{"formula": "NbSe2", "sg": "P63/mmc", "case": "sheet, 3 layers", "expt.": "NbSe2 (P63/mmc): work function 5.9 eV", "xc": "r2SCAN", "workfunction [eV]": 5.74}
{"formula": "Ti3CN2 (010) surface", "sg": "Immm", "case": "film thickness 4.2 Å", "xc": "PBEsol", "theoretical band gap Eg [eV]": 0.00}
{"formula": "RbKAl2F8", "sg": "Cmmm", "case": "neutral Al vacancy, 24-atom cell", "xc": "revTPSS", "net spin magnetic moment per cell [μ_B]": 1, "highest spin moment of any atom [μ_B]": 0.501}
{"formula": "Bi2GaAlSb4", "sg": "I-42m", "xc": "r2SCAN", "calculated density [g/cc]": 5.784, "average distance from each atom to its closest neighbor [Å]": 2.781, "lattice parameter a [Å]": 6.386, "c [Å]": 14.10, "average distance from Bi to its 4 nearest neighbors [Å]": 3.058}
{"formula": "SnGe3", "sg": "P3m1", "case": "(11-20) surface, 8.4 Å film, hydrogen-capped", "xc": "PBE", "E_vac − E_CBM [eV]": 3.68}
{"formula": "Li2CdSnGe2 (11-20) surface", "sg": "R3m", "case": "film thickness 4.5 Å", "xc": "PBEsol", "average distance from each atom to its closest neighbor [Å]": 2.659, "extent of the slab's atomic coordinates along the surface normal [Å]": 2.811, "minimum interatomic distance [Å]": 2.604}
{"formula": "Na6SbBi (11-20) surface", "sg": "P-6m2", "case": "film thickness 10.7 Å", "xc": "PBEsol", "theoretical band gap Eg [eV]": 0.29}
{"formula": "Sb2Ge2Se5", "sg": "P-3m1", "xc": "rVV10", "calculated density [g/cc]": 5.512, "average distance from each atom to its closest neighbor [Å]": 2.854, "lattice parameter a [Å]": 4.094, "c [Å]": 16.27, "average distance from Sb to its 6 nearest neighbors [Å]": 2.952}